DFT results

We ran r2SCAN on MgSbF5(0 1 0) (P21/c, no. 14) and found that its γ_surf is 0.31 J/m^2. We ran r2SCAN on YHSe (P-6m2) and found that its average volume per atom is 16.7 A^3/atom. When Gd3InN(1 0 0) (Pm-3m, no. 221) is calculated with RPBE (remark: on the Gd2N side of (100), next to Gd and In), the dissociation barrier of adsorbed N2 (RPBE) is 1.11 eV and the RPBE transition-state energy for N2 dissociation is -0.595 eV. When CuZn2AlSe4 (I-42m, no. 121) is calculated with r²SCAN+rVV10, the incompressibility is 71 GPa. We ran r²SCAN+rVV10 on CdZnGe2Sb4 (I-4, no. 82) and found that its shear modulus G is 27 GPa and its elastic modulus is 69 GPa. When Sc3HfIr4 (P4/mmm, no. 123) is calculated with r2SCAN, the shear modulus G is 82 GPa and the elastic modulus is 213 GPa. We ran r2SCAN on YAl2Ge2 (P-3m1, no. 164) and found that its average volume per atom is 20.7 A^3/atom. When it is measured, the volume is 20.52 Å³/atom (diffraction). We ran r2SCAN on MnCo3Ga2 (Cmmm, no. 65) and found that its shear modulus G is 91 GPa and its elastic modulus is 231 GPa. We ran r2SCAN on Zr3SnO8 (P1, no. 1) and found that its shear modulus G is 86 GPa and its elastic modulus is 226 GPa. When NbNi12Ga3 (P4/mmm, no. 123) is calculated with r2SCAN, the incompressibility is 210 GPa. When AgBiW2O8(1 1 0) (C2/m, no. 12) is calculated with band alignment (HSE06, as a correction to r²SCAN), the lower of the electron and hole barriers from InP (HSE06, most stable facet) is 0.81 eV. We ran r²SCAN+rVV10 on KPt2Se3 (R-3m, no. 166) and found that its magnetization M is 0.00 μB/atom. When ilmenite-type NaNbO3 (R-3) (no spin) is calculated with r²SCAN+rVV10, the average volume per atom is 12.6 A^3/atom. Experimentally, NaNbO3 (R-3) has a volume of 12.83 Å³/atom (diffraction). When TmBi2O4I(0 0 1) (P4/mmm, no. 123) is calculated with band alignment in G0W0 (on r²SCAN's bands) (remark: 4f levels left out), the E_vac − E_VBM at the G0W0 level is 7.86 eV and the EA (G0W0, most stable surface) is 5.05 eV. When C49 HfGe2(1 3 1) is calculated with r²SCAN+rVV10, the γ_surf is 1.44 J/m^2. We ran r²SCAN+U+rVV10 on ZnMoO4 (C2/m, no. 12) and found that its theoretical band gap Eg is 3.81 eV. When ZnMoO4 (P2/c) is measured, the optical gap is 3.17 eV (at an unstated temperature, by optical absorption, on a powder of microcrystals). When MoTeSe (Pnma, no. 62) is calculated with rev-vdW-DF2, the formation energy per atom is -0.45 eV atom⁻¹. When the (10-2) surface of Rb3TlO3 (P21/c) is calculated with r2SCAN, the γ_surf is 0.36 J/m^2. We ran r2SCAN on Ag2HgGeSeS3(0 1 0) (Pc, no. 7) and found that its γ_surf is 0.17 J/m^2. When Mg2SnGeP4(1 1 0) (I-4, no. 82) is calculated with HSE06, as a correction to r²SCAN+rVV10, the IP_HSE06 is 5.83 eV and the EA (HSE06) is 3.58 eV. We ran r²SCAN+U on Fe3O4 (Imma, no. 74) and found that its energy to create one oxygen vacancy on a crystal facet is 3.31 eV. We ran HSE06 with spin-orbit coupling where it matters, at 300 K on ordered Mg0.25Cd0.75Se (P-43m, no. 215) and found that its valence-band DOS effective mass md* from HSE06 is 1.32 m_e. When defect chalcopyrite ZnIn2Se4(1 0 1) is calculated with r2SCAN, the γ_surf is 0.54 J/m^2. We ran HSE06 on Sr2Pt(OH)8 (P21/c) and found that its magnetization M is 0.00 μB/atom. When interstitial Mg in BaBi2O4 (C2/m, no. 12) is calculated with r²SCAN+rVV10, against HSE06's band edges, the donor ionization energy is 0.27 eV and the deepest defect energy level (above the VBM or below the CBM, whichever is closer) is 0.27 eV. When m-Co4Al13 (C2/m, no. 12) is calculated with r2SCAN, the formation energy per atom is -0.34 eV atom⁻¹. When beta-PbO (Pbcm, no. 57) is calculated with HSE06, the theoretical Eg^dir is 3.26 eV. When PbO (P4/nmm) is measured, the smallest direct gap is 2.84 eV (300 K, optical absorption). We ran r2SCAN on Sc4Hf3O12 (P-1, no. 2) and found that its ρ is 6.83 g/cm3, its ΔE vs. competing phases is 15 meV per atom and its E_coh is 7.46 eV atom⁻¹. We ran r2SCAN on Ta4Nb3Co6(0001) (R-3m, no. 166) (remark: on the Nb side of (0001), next to Nb) and found that its r2SCAN E_act for H2O_ads dissociation is 0.33 eV, its r²SCAN co-adsorption energy of adjacent H2O fragments is -2.75 eV and its TS energy for H2O bond scission calculated with the r2SCAN meta-GGA is -0.584 eV. We ran the study of doping limits (r²SCAN+rVV10, against HSE06's band edges) on RhSbTe (P213, no. 198) and found that its EC − EF at the n-type doping limit is -0.43 eV and its Fermi-level limit for hole doping, measured upward from the top of the valence band is 0.16 eV. We ran r2SCAN on Heusler Pd2HfAl(1 1 1) and found that its work function Φ is 4.67 eV. We ran r2SCAN on a neutral La vacancy in La2OSeF2 (R-3m, no. 166) and found that its total magnetic moment difference (cell with one vacancy minus perfect cell) is 1.86 μB.